DFT results

compound  space group  system  functional  volume [Å³/atom]  experimental value
SnGe$_{2}$Se$_{3}$  C2/m  -  GGA-PBE  24.4  -
Zn$_{2}$SeTe  P3m1  at 8 gigapascals  Stillinger-Weber (force field)  23.6  -
Re-Au-Ga compound Re$_{2}$AuGa  P4/mmm  -  r2SCAN meta-GGA  14.9  -
SiGe  Pm  under biaxial strain of +1% in the (001) plane  Tersoff (force field)  21.6  -
tungsten cobalt silicide (WCoSi)  P3$_{1}$12  -  GGA-PBEsol  12.7  -
ZnCdSeTe  Pm  under biaxial strain of +2% in the (001) plane  GGA-PBE  30.2  -
hafnium titanium oxide (Hf$_{2}$TiO$_{6}$)  P$\bar{3}$m1  -  r2SCAN meta-GGA  10.2  -
SbNbSe$_{4}$  P$\bar{6}$m2  -  rVV10  25.1  -
hafnium zirconium titanium oxide (Hf$_{2}$ZrTiO$_{8}$)  P2  [001] axis strained uniaxially by +1.6%  GGA-PBE  13.7  -
B$_{2}$AsSb  R3m  [0001] axis strained uniaxially by -1%  GGA-PBE  16.2  -
titanium vanadium silicide (TiV$_{4}$Si$_{3}$)  I4/mcm  under biaxial strain of -1.2% in the (001) plane  DFT-LDA  12.5  -
tin selenide (SnSe$_{2}$)  Pa$\bar{3}$  -  r2SCAN+rVV10  24.8  SnSe2 (P-3m1): volume 25.74 Å³/atom (diffraction)
α-PbCsBr$_{3}$  -  [110] axis strained uniaxially by +1.5%  PET-OMAD-S (machine-learned potential)  40.6  unstrained PbCsBr3 (Pm-3m): volume 40.45 Å³/atom (diffraction)
zirconium titanium oxide (ZrTi$_{3}$O$_{8}$)  Immm  under biaxial strain of +2% in the (001) plane  revTPSS  11.6  -
MoSi2-type CuHf$_{2}$  -  [001] axis strained uniaxially by +2.4%  GGA-PBEsol  18.2  unstrained CuHf2 (I4/mmm): volume 18.64 Å³/atom (diffraction)
KInTi2O6  P4/mmm  at 5 GPa  r2SCAN meta-GGA  11.3  -
BaSrHf2O6  P4/mmm, no. 123  -  GGA-PBEsol  14.0  -
calcium cadmium oxide (CaCdO$_{2}$)  P4/mmm  -  PW91  15.0  -
strontium bismuth niobium oxide (Sr$_{2}$BiNbO$_{6}$)  I4/m  -  r2SCAN meta-GGA  14.8  -
HfZr2SiO8  P-4m2  -  SevenNet-0 (machine-learned potential)  10.9  -
gallium indium nitride (GaInN$_{2}$)  P$\bar{4}$m2  at 1.5 gigapascals  DFT-LDA  13.0  -
Co$_{5}$PdGeSi$_{5}$  Pmm2  -  GGA-PBEsol  11.6  -
Mn  Fm$\bar{3}$m  -  MEAM (force field)  12.5  Mn (I-43m): volume 12.20 Å³/atom (diffraction)
D022 TiAl3  I4/mmm  -  r2SCAN meta-GGA  15.6  -
rhombohedral Al$_{4}$C$_{3}$  -  under biaxial strain of -1.6% in the (0001) plane  PBE+D3  11.1  unstrained Al4C3 (R-3m): volume 11.42 Å³/atom (diffraction)
Ge$_{2}$Si  P3m1  [11$\bar{2}$0] axis strained uniaxially by -1%  GGA-PBEsol  21.8  -
B$_{2}$PN  P$\bar{4}$m2  under biaxial strain of -0.8% in the (001) plane  GFN1-xTB (tight binding)  8.8  -
α-Al$_{2}$O$_{3}$  R$\bar{3}$c  -  DFT-LDA  8.3  volume 8.47 Å³/atom (diffraction)
SnTi$_{2}$Sr$_{2}$BaO$_{9}$  P3m1  under biaxial strain of +1% in the (11$\bar{2}$0) plane  rigid-ion Morse (force field)  12.9  -
SrCu4CTe  R3m  -  AM05  16.3  -
Au-Sn compound AuSn$_{2}$  I4/mmm  -  GGA-PBEsol  22.9  AuSn2 (Pbca): volume 23.88 Å³/atom (diffraction)
Sc$_{2}$CO  R$\bar{3}$m  under biaxial strain of -0.8% in the (0001) plane  MACE-MPA-0 (machine-learned potential)  12.0  -